First-principles data

Ga2AlN3 (gallium aluminum nitride) (Cmc21)
functional: DFT-PBEsol
conduction-band effective mass: 0.23 m_e

In5P2As2Sb (I-4m2)
functional: GFN1-xTB (tight binding)
volume per atom: 28.6 Å3/atom

Cd2ReC2 (cadmium rhenium carbide) (Imm2)
functional: DFT-PBEsol
volume per atom: 18.4 Å3/atom

PbGe2Te3 (Immm)
functional: DFT (r2SCAN)
crystallographic density Dx: 6.917 g/cm³
mean nearest-neighbour (NN) spacing: 3.003 angstrom
length of lattice vector a: 4.337 angstrom
b: 6.189 angstrom
c-axis lattice parameter: 13.15 angstrom
average Pb-site bond length (6 nearest neighbors): 3.183 angstrom

K2NiF4-type ZrBa2O4
functional: DFT-PBE
length of lattice vector a: 4.225 angstrom
c-axis lattice parameter: 13.57 angstrom
crystallographic density Dx: 5.895 g/cm³
mean nearest-neighbour (NN) spacing: 2.273 angstrom
shortest Zr–neighbor distance in the first coordination shell: 2.112 angstrom
maximum first-shell Zr–neighbour separation r_max: 2.129 angstrom
observed: a = 4.205, c = 13.587 Å (diffraction)

Ca2TiSnO6 (Pmm2)
functional: DFT-PBEsol
remark: doubtful: it includes the strain energy of another functional's geometry
E_form: -2.67 eV per atom

ZrTaSi2 (zirconium tantalum silicide) (Pmc21)
functional: DFT-PBEsol
E_form: -0.74 eV per atom

SnZnMgSiO6 (R3)
functional: PBE0@PBE
calculated direct band gap: 5.199 eV

Si2GeO6 (C222)
functional: DFT (r2SCAN)
conduction-band effective mass: 0.54 m_e

Mo4Se3S5 (Cm), -1.2% equibiaxial strain in (100)
functional: DFT (LDA)
hole effective mass (harmonic mean over directions): 0.910 m_e

TaMo7 (C2/m)
functional: MACE-MPA-0 (machine-learned potential)
K0: 311 GPa

Tl3AsSe2S (Cm), -1.6% [001] uniaxial strain
functional: PET-OMAD-S (machine-learned potential)
strain energy per atom: 0.439 meV per atom
σ (uniaxial, tension positive): -0.284 GPa

Hf2Ni2Sn intermetallic (P4/mbm)
functional: DFT-PBE
length of lattice vector a: 7.075 angstrom
c-axis lattice parameter: 3.396 angstrom
crystallographic density Dx: 11.59 g/cm³
mean nearest-neighbour (NN) spacing: 2.640 angstrom

HfSF2 (P4/mmm)
functional: DFT (r2SCAN)
volume per atom: 20.7 Å3/atom

Pb4SeSTe2 (P2/m)
functional: DFT-PBE
remark: doubtful
hole effective mass (harmonic mean over directions): 0.107 m_e

CaSnO3 (calcium tin oxide) (Pm-3m), at the lattice parameters of CaTiO3
functional: DFT-PBE
conduction-band effective mass: 0.29 m_e

NbSSe, 2D sheet, +3% in-plane uniaxial strain perpendicular to the shortest lattice vector
functional: DFT (LDA)
D(E) averaged from about 0.2 eV below to about 0.2 eV above EF: 0.901 states/eV per atom
strain energy per atom: 7.776 meV per atom
uniaxial stress (tension positive): 2.702 N/m

ZrHf2TiSi4 (Pmm2)
functional: DFT-PBEsol
remark: doubtful: the k-mesh, or the interpolation on it, may be too coarse
D(E) averaged from about 0.2 eV below to about 0.2 eV above EF: 0.448 states/eV per atom

Ga7InSe7S (P3m1), +2% [11-20] uniaxial strain
functional: revPBE+D3(BJ)
calculated band gap: 0.65 eV

YbMg2Sb2 (P-3m1)
functional: hybrid DFT (HSE06)
remark: 4f levels left out
calculated band gap: 1.16 eV

LiInO2 (I41/amd), +1.2% biaxial strain in the (001) plane
functional: PET-OMat-S (machine-learned potential)
strain energy per atom: 2.125 meV per atom
half-trace of the in-plane stress tensor (compression negative): 2.477 GPa

Cd2As3I (C2/c), +4.5% equibiaxial strain in (001)
functional: PBE+D3(BJ)
conduction-band effective mass: 0.31 m_e

ZrGeO4 (Pmn21)
functional: MS2
conduction-band effective mass: 0.38 m_e

Cu2InGaO4 (copper indium gallium oxide) (P-3m1), under 3 GPa
functional: DFT-PBEsol
calculated direct band gap: 1.060 eV